Calculated properties

compound & symmetry & case & functional & remark & result & expt. \\
\hline
Sn$_3$Ge$_3$N$_8$ & P$\bar{6}$, hexagonal & +1% biaxial strain in the (0001) plane & PET-MAD-S 1.6 (machine-learned potential) & - & volume 15 Å³/atom & - \\
galena (PbS) & Fm$\bar{3}$m, cubic & +4.5% uniaxial strain along [110] & DFT (PBE) & - & volume 28 Å³/atom & unstrained PbS (Fm-3m): volume = 26.15 Å³/atom (diffraction) \\
2H-ScCuO2 & P63/mmc & at 3 GPa & rigid-ion Morse (force field) & - & volume 12 Å³/atom & ScCuO2 (P63/mmc) at ambient pressure: volume = 12.78 Å³/atom (200 K, diffraction) \\
InAl3N3As & P3m1 & - & DFT (PBEsol) & - & density 4.561 g/cm³; mean distance to the nearest neighbour 1.998 Å; lattice constant a 3.379 Å; lattice constant c 11.51 Å; mean distance from the Al site to its first shell of neighbours 1.972 Å & - \\
CuBr$_2$ & - & nanosheet & DFT (PBEsol) & without LO-TO splitting & highest zone-center phonon frequency 175 cm-1 & - \\
cubic SrRuO$_3$ & Pm$\bar{3}$m, cubic & - & WC & - & net magnetic moment 0.4 μB/atom & SrRuO3 (orthorhombic perovskite, Pnma): saturation moment per atom = 0.32 μB (single crystal, magnetization) \\
Sc$_2$InN$_3$ & P$\bar{3}$m1, trigonal & +1% uniaxial strain along [0001] & DFT (PBEsol) & - & volume 12 Å³/atom & - \\
TaWMo$_2$C$_4$ & P$\bar{6}$m2, hexagonal & -3% uniaxial strain along [1-100] & PET-OMat-S (machine-learned potential) & - & volume 12 Å³/atom & - \\
CaLa$_2$Sc & P$\bar{3}$m1, trigonal & - & optB88-vdW & - & formation energy 0.1 eV/atom & - \\
WNbCuAl$_5$ & P4/mmm, tetragonal & - & SevenNet-l3i5 (machine-learned potential) & - & volume 15 Å³/atom & - \\
Cd3SeTe2 & C222 & -3% biaxial strain in the (100) plane & MACE-MPA-0 (machine-learned potential) & - & volume 30 Å³/atom & - \\
NbWS2Se2 & P3m1 & - & r2SCAN+D3(BJ) & - & theoretical band gap 0.0 eV & - \\
rhombohedral perovskite KNbO$_3$ & - & at 2 GPa & DFT (PBEsol) & - & theoretical band gap 2.0 eV & - \\
hexagonal-diamond Ge & - & +3% uniaxial strain along [11-20] & DFT (PBE) & without LO-TO splitting & highest zone-center phonon frequency 271 cm-1 & unstrained Ge (4-layer polytype, P63/mmc): highest zone-centre phonon = 299 cm⁻¹ (powder, Raman) \\
BaSrPd4P4 & C2/m & - & DFT (PBE) & - & density 6.922 g/cm³; mean distance to the nearest neighbour 2.564 Å; lattice constant a 10.75 Å; lattice constant b 4.333 Å; lattice constant c 8.713 Å; β of the conventional cell 113.7 ° & - \\
HfNb$_5$CN$_5$ & P3m1, trigonal & at 8 GPa & r2SCAN meta-GGA & - & density of states within about 0.4 eV of the Fermi level 0.386 states/eV per atom & - \\